Computed values

Crystal	Space group	Case	Functional	Remark	Result	measured
GaAl4BAs6	Cm	lattice parameters set to GaAl4BP6 values	LDA	-	calculated band gap 0.70 eV	-
Y2IrCuC (yttrium iridium copper carbide)	P4/mmm	-	MS0	-	calculated band gap 0.00 eV	-
cadmium diarsenide (CdAs2)	I4122	-	r2SCAN+rVV10	-	energy of formation -0.13 eV/atom	formation enthalpy = -17.5 kJ/mol (tetragonal, 298 K)
Si4GeSn3	P2	uniaxial strain ∥ [001]: +2.4%	GFN1-xTB (tight binding)	without LO-TO splitting	top optical phonon 447 cm-1	-
AlHf4N4 (aluminum hafnium nitride)	I4/m	at p = 16 GPa	PBEsol	-	volume 11.3 Å³/atom	-
K5AuP2 (potassium gold phosphide)	R-3m	-	MACE-MPA-0+D3(BJ) (machine-learned potential)	-	bulk modulus 25 GPa	-
CdZn3S3Te	P3m1	uniaxial strain ∥ [1-100]: -1.5%	HSE06	-	lowest optical phonon at the zone centre (negative if imaginary) 39.94 cm⁻¹	-
YInSe3 (yttrium indium selenide)	Pnma	-	GAM	-	hole mass (harmonic mean over directions) 0.418 m_e	-
SrCa2F6 (strontium calcium fluoride)	P-31m	(0001) biaxial strain, ε = +0.8%	HSE06	-	lattice constant a 5.998 Å; lattice constant c 4.941 Å; density 3.039 g/cm³; mean distance to the nearest neighbour 2.289 Å; shortest distance from F to its first shell of neighbours 2.268 Å; longest distance from F to its first shell of neighbours 2.460 Å	-
MgTiO3	C2/m	on the lattice of MgSiO3	r2SCANh	-	calculated band gap 5.10 eV	unstrained MgTiO3 (R-3): band gap = 3.7 eV (298 K)
intermetallic Sc3Pt2	P-3m1	-	PBEsol	-	lowest optical phonon at the zone centre (negative if imaginary) 95.09 cm⁻¹; resistivity from phonons at 300 K (in the basal plane) 18.40 μΩ cm; resistivity from phonons at 300 K (along c) 14.86 μΩ cm; electron-phonon coupling constant λ 0.213; electrons' mean free path at 300 K 10.25 nm	-
Ba2ZrPbO6 (barium zirconium lead oxide)	Fm-3m	uniaxial strain ∥ [111]: +1%	PBEsol	-	lowest optical phonon at the zone centre (negative if imaginary) -104.0 cm⁻¹; mean electronic relative permittivity 5.231; long-wavelength refractive index (mean over directions) 2.287; birefringence (extraordinary less ordinary index) 0.010	-
Mg2VAs3	Cmc21	-	B3PW91	-	calculated band gap 0.99 eV	-
L12 Fe3Ge	-	(001) biaxial strain, ε = -1.6%	PBEsol	-	density of states within about 0.2 eV of the Fermi level 0.782 states/eV per atom; mean Fermi velocity 2.328 10⁵ m/s; spin polarisation near the Fermi level -62.50 %; largest spin moment on one atom 2.177 μB; energy relative to the unstrained cell 3.572 meV/atom; mean in-plane stress, positive in tension -3.403 GPa	unstrained Fe3Ge (Pm-3m): ordered moment = 2.2 μB (for Fe, by magnetisation measurements)
K5PS	P4/mmm	-	HSE06	-	calculated smallest direct gap 1.263 eV	-
InAl4N5	R-3m	-	vdW-DF	-	hole mass (harmonic mean over directions) 0.883 m_e	-
Hg4S2SeTe	R3m	-	PBEsol	-	shear modulus (Hill average) 14.12 GPa; Young's modulus (Hill average) 38.79 GPa; elastic constant C11 74.76 GPa; elastic constant C12 40.94 GPa; elastic constant C13 36.66 GPa; elastic constant C33 83.52 GPa	-
intermetallic Mg2PtAg	P4/mmm	-	PBEsol	-	calculated band gap 0.00 eV	-
Sc2InAl3N6 (scandium indium aluminum nitride)	P-3m1	-	PBEsol	-	calculated smallest direct gap 1.901 eV	-
In3P2Sb	I-4m2	-	PBE0	-	calculated band gap 1.21 eV	-
BaBi2B2O7	R32	-	PBEsol	-	lowest optical phonon at the zone centre (negative if imaginary) -74.63 cm⁻¹; mean electronic relative permittivity 4.458; long-wavelength refractive index (mean over directions) 2.111; birefringence (extraordinary less ordinary index) -0.297	-
intermetallic MgScPt	Cmcm	-	HISS	-	calculated band gap 0.00 eV	-
Ga3AlP3Sb	R3m	-	GAM	-	shear modulus (Hill average) 45.78 GPa; Young's modulus (Hill average) 111.7 GPa; elastic constant C11 133.3 GPa; elastic constant C12 35.16 GPa; elastic constant C13 28.16 GPa; elastic constant C33 148.0 GPa	-
WSnO4 (tungsten tin oxide)	Pnna	(001) biaxial strain, ε = +1%	r2SCAN	-	lowest optical phonon at the zone centre (negative if imaginary) -28.76 cm⁻¹	-